{"compound": "ordered PbSe0.5S0.5", "space_group": "No. 123", "system": "applied [001]–[110] shear of +1.5%", "lab value": "unstrained PbSe0.5S0.5 (alloy, Fm-3m): band gap = 0.33 eV (300 K)", "method": "CAM-B3LYP", "calculated E_g^dir [eV]": 3.127, "strain energy [meV per atom]": 0.448, "stress in shear [GPa]": 0.334}
{"compound": "WFe2Ni", "space_group": "P4/mmm", "system": "+0.8% biaxial strain in the (001) plane", "method": "LDA", "DOS near E_F (about ±0.2 eV) [states/eV per atom]": 0.901, "average Fermi velocity [10⁵ m/s]": 2.712, "maximum spin magnetic moment on a single atom [Bohr magnetons]": 0.000}
{"compound": "Y2CAt2", "space_group": "P-3m1", "system": "on the lattice of In2CAt2", "method": "rev-vdW-DF2", "DOS near E_F (about ±0.2 eV) [states/eV per atom]": 0.145}
{"compound": "Au1 Cd1 La2 Si2", "space_group": "No. 187", "method": "SevenNet-0 (machine-learned potential)", "Hill shear modulus [GPa]": 21.50, "modulus of elasticity (Hill average) [GPa]": 58.76, "c11 [GPa]": 111.5, "c12 [GPa]": 73.04, "c13 [GPa]": 54.93, "c33 [GPa]": 86.21}
{"compound": "fcc neptunium dihydride", "method": "rVV10", "remark": "not the ground state", "volume [Å³/atom]": 12.4}
{"compound": "O6 Sr1 Te1 Zr1", "space_group": "No. 149", "method": "G0W0+BSE", "binding energy of the lowest Q = 0 exciton [eV]": 0.931, "RI at 589 nm (incl. excitons)": 1.894}
{"compound": "Mn1 Ni1 O8 Te2", "space_group": "No. 164", "method": "r2SCAN", "remark": "doubtful", "electron effective mass [m₀]": 1.96}
{"compound": "Ca1 Gd1 Ir1 Pt1", "space_group": "No. 38", "method": "r2SCAN", "volume [Å³/atom]": 22.2}
{"compound": "Au1 La1", "space_group": "No. 221", "method": "r2SCAN", "volume [Å³/atom]": 26.8}
{"compound": "Ca2 O6 Rh1 Zn1", "space_group": "No. 12", "method": "PBEsol", "magnetization M [μ_B/atom]": 0.26}
{"compound": "Ir1 Ni8 Ta2", "space_group": "No. 12", "system": "+0.75% biaxial strain parallel to (001)", "method": "PBEsol", "calculated E_g [eV]": 0.00}
{"compound": "B3 Ga2 N5", "space_group": "No. 8", "system": "+0.75% biaxial strain parallel to (010)", "method": "PBEsol", "volume [Å³/atom]": 7.9}
{"compound": "Ga1 Mo1 Rh6", "space_group": "No. 123", "method": "LDA", "DOS near E_F (about ±0.2 eV) [states/eV per atom]": 0.700}
{"compound": "AgGaSe2 (AGSe)", "space_group": "No. 39", "lab value": "AgGaSe2 (I-42d): formation enthalpy = -239.4 kJ/mol (298 K, EMF)", "method": "PBEsol", "heat of formation [eV atom⁻¹]": -0.37}
{"compound": "Al1 C2 In1 Nb4", "space_group": "No. 187", "method": "SOGGA", "volume [Å³/atom]": 14.8}
{"compound": "Al4 Ni3 Rh1", "space_group": "No. 123", "method": "HSE06", "c33 [GPa]": 238.3, "c44 [GPa]": 122.5, "ν (Hill average)": 0.340, "longitudinal acoustic velocity (polycrystalline average) [km/s]": 6.367, "isotropic aggregate V_S [km/s]": 3.135, "Debye temperature Θ_D from the average sound velocity [K]": 456.0}
{"compound": "Al2 Mo4 Nb3", "space_group": "No. 164", "system": "[1-100] axis strained by -4.5%, remaining dimensions unchanged", "method": "HSE06", "remark": "doubtful: the k-mesh, or the interpolation on it, may be too coarse", "DOS near E_F (about ±0.2 eV) [states/eV per atom]": 0.412}
{"compound": "Al6 Cu1 Ni2 Pt3", "space_group": "No. 65", "system": "-2.25% biaxial strain parallel to (001)", "method": "r2SCAN", "distance from Ni to its farthest first-shell neighbor [Å]": 3.302, "strain along the (001) plane normal [%]": 4.024}
{"compound": "Ga3 In2 P4 Sb1", "space_group": "No. 8", "system": "+2.4% [010] uniaxial strain", "method": "PBEsol", "volume [Å³/atom]": 23.9}
{"compound": "Al1 Nb8", "space_group": "No. 139", "method": "PBEsol", "lowest Γ-point phonon frequency excluding acoustic modes (imaginary reported as negative) [cm-1]": 93.20}
{"compound": "Fe3NiSi4", "space_group": "R3", "method": "PBEsol", "lattice constant a [Å]": 6.229, "unit-cell edge length c [Å]": 7.714, "density ρ [g/cm^3]": 6.507, "mean distance to the closest neighbouring atom [Å]": 2.279}
{"compound": "Hf1 Ni2 Si2", "space_group": "No. 139", "system": "-0.75% [100] uniaxial strain", "method": "PBEsol+DMFT", "calculated E_g [eV]": 0.00}
{"compound": "Co1 Pd5 Pt1", "space_group": "No. 160", "method": "PBEsol", "magnetization M [μ_B/atom]": 0.44}
{"compound": "Cd2 Mg2 Se5 Zn1", "space_group": "No. 160", "method": "r2SCAN", "remark": "doubtful", "harmonic mean of the directional hole effective masses [m₀]": 0.609}
{"compound": "MgAuSb", "space_group": "F-43m", "system": "+1% biaxial strain in the (001) plane", "method": "TM", "volume [Å³/atom]": 22.3}
{"compound": "Fe1 Ni1 Pt2", "space_group": "No. 47", "method": "r2SCAN", "magnetization M [μ_B/atom]": 1.23}
{"compound": "C4 Hf2 V1 W1", "space_group": "No. 12", "method": "SevenNet-0 (machine-learned potential)", "volume [Å³/atom]": 11.1}
{"compound": "As2 Au3 La1", "space_group": "No. 12", "method": "PBEsol", "heat of formation [eV atom⁻¹]": -0.50}
{"compound": "NiTa2F12", "space_group": "P-1", "method": "rVV10", "remark": "without LO-TO splitting", "maximum zone-center phonon frequency (no LO-TO splitting) [cm-1]": 701}
{"compound": "Pt7Pd", "space_group": "Fm-3m", "system": "+2.25% biaxial strain in the (001) plane", "method": "r2SCAN", "volume [Å³/atom]": 15.4}
{"compound": "Mn1 S4 Zr2", "space_group": "No. 227", "system": "alternating spin-up and spin-down (001) planes", "method": "r2SCAN", "DOS near E_F (about ±0.4 eV) [states/eV per atom]": 0.470, "maximum spin magnetic moment on a single atom [Bohr magnetons]": 3.969}
{"compound": "C4H16Cl6N2Pt", "space_group": "No. 71", "system": "-1.6% [100] uniaxial strain", "method": "rVV10", "remark": "doubtful", "harmonic mean of the directional hole effective masses [m₀]": 4.874}